Computed values

tetragonal Ta2Cu (space group I4/mmm) by HSE12s (remark: without LO-TO splitting) => highest-frequency Γ mode without LO–TO splitting 199 1/cm
hexagonal TiAs (space group P-6m2) by HSE12s => theoretical band gap 0.00 eV; vs observed: TiAs (P63/mmc): band gap 0 eV (metallic, no gap)
tetragonal Al2CO (space group P-4m2) by revM11 => theoretical lowest direct bandgap 7.651 eV
monoclinic AuSn (space group P2_1/m) by PBEsol (remark: doubtful) => energy relative to the P63/mmc phase 20.38 meV/atom
hexagonal Mg3Ir2RhIn3 (space group P-62m) by r2SCAN+SOC => E_f -0.31 eV per atom
L12 MnPt3 by SCAN => mean atomic volume 14.4 Å^3/atom; vs observed: volume 14.80 Å³/atom (diffraction)
hexagonal BaAs (space group P-6m2) by r2SCAN => stiffness matrix element C33 54.89 GPa, stiffness matrix element C44 16.13 GPa, VRH Poisson's ratio 0.291, aggregate compressional wave velocity V_P 3.436 km/s, polycrystalline transverse sound velocity 1.864 km/s, Θ_D (elastic) 186.6 K
orthorhombic ScGa2AlN4 (space group Pmm2) by TASK (remark: doubtful) => m_h* (harmonic average over directions) 1.279 m0